Calculated properties

TaW3Ge4Si4 (Cm) by PBEsol -> calculated band gap 0.00 eV
rammelsbergite (NiAs2) (No. 58), (100) slab, film 9.3 angstroms in thickness by LDA -> calculated band gap 0.00 eV; vs experiment: bulk NiAs2 (β, rammelsbergite, marcasite type, Pnnm): band gap = 0.05 eV (ceramic, approximate thermal gap from 400-500 K data, sintered sample, resistivity versus temperature)
rock-salt CaS (001) (No. 225), film 8.5 angstroms in thickness by PW91 -> calculated band gap 2.56 eV; vs experiment: bulk CaS (Fm-3m): band gap = 4.4 eV
FeCo (11-20) (No. 187), film 7.4 angstroms in thickness by LDA (remark: doubtful) -> calculated band gap 0.00 eV; vs experiment: bulk FeCo (phase not stated): band gap = 0 eV (metallic, no gap)
rock-salt InN by AM05 (remark: doubtful: the gap is so narrow that the bands may be crossed or inverted) -> calculated band gap 0.02 eV; vs experiment: InN (phase not stated): band gap = 0.7 eV (approximate, revised value)
ordered Si0.5Ge0.5 (No. 8) by PBE0@PBE -> calculated band gap 1.63 eV; vs experiment: Si0.5Ge0.5 (alloy, amorphous): optical gap = 1.45 eV (film, hydrogenated a-Si,Ge:H, about 50 at.% Ge, glow discharge, Tauc plot)
TlCsClI (110) (No. 99), film 10.3 angstroms in thickness by HSE06@PBE -> calculated band gap 3.54 eV
GeSiO4 (C2221), (110) surface, 15.0 Å film by revTPSS -> calculated band gap 4.46 eV
ordered InAs0.25P0.75 (No. 38) by HSE06 -> calculated band gap 0.75 eV
BiAsO4 (I41/a) by HSE06 -> calculated band gap 4.16 eV
NbTaO5 (No. 31) by r²SCAN -> calculated band gap 2.56 eV
ordered Si0.125Ge0.875 (No. 215) by HSE06 -> calculated band gap 0.84 eV
zinc-blende CdS by HSE06 -> calculated band gap 2.08 eV; vs experiment: band gap = 2.42 eV (sphalerite, 298 K)
KO (No. 189) by PBE (remark: doubtful) -> calculated band gap 2.11 eV
Hf2SrBaO6 (No. 44) by PBE -> calculated band gap 3.85 eV
SnHfSr2O6 (100) (No. 87), film 8.7 angstroms in thickness by HSE06 -> calculated band gap 3.95 eV
beta-NaFeO2-type ZnGeN2 (100), film 8.3 angstroms in thickness by HSE06@PBE -> calculated band gap 2.13 eV; vs experiment: bulk ZnGeN2 (Pna21): band gap = 3.2 eV (powder, diffuse reflectance at room temperature)
BiTl2SbSe4 (No. 12) by HSE06 (remark: doubtful: the step to a band edge, which was taken from another method's bands, may not hold here) -> calculated band gap 0.00 eV
AuSr2C, slab cut parallel to the (001) plane, around 10 angstroms thick, outermost gold swapped out for aluminum by PBEsol -> calculated band gap 0.00 eV
rock-salt HfC (Fm-3m) by rev-vdW-DF2 -> calculated band gap 0.00 eV
Zn4CdSTe4 (No. 44) by PBE -> calculated band gap 0.88 eV
Ga9In2AlSe12 (No. 157) by PBE0@PBE -> calculated band gap 2.27 eV
Cs6OBrCl3 (No. 167) by PBEsol -> calculated band gap 2.25 eV
CdZnMg2Cl8 (No. 2) by PBE0 -> calculated band gap 6.33 eV
TiAg (P4/nmm), (110) surface, 4.0 Å film by LDA -> calculated band gap 0.00 eV
Hf4TiN5 (I4/mmm), (110) surface, 4.5 Å film by PBEsol -> calculated band gap 0.00 eV
Al2NP (11-20) (No. 160), film 6.9 angstroms in thickness by HSE06 -> calculated band gap 2.23 eV
InS (Pnnm) by PBE -> calculated band gap 1.47 eV; vs experiment: band gap = 2.07 eV (orthorhombic, 4.2 K)
TlYMg (10-10) (No. 189), film 19.6 angstroms in thickness by LDA -> calculated band gap 0.00 eV
TiSc3N4 (No. 221) by PBEsol -> calculated band gap 0.00 eV
t-SnBaF4 by PBE0@PBE -> calculated band gap 5.15 eV
Ca3P2O8 (R-3m) by HSE06@PBE -> calculated band gap 7.54 eV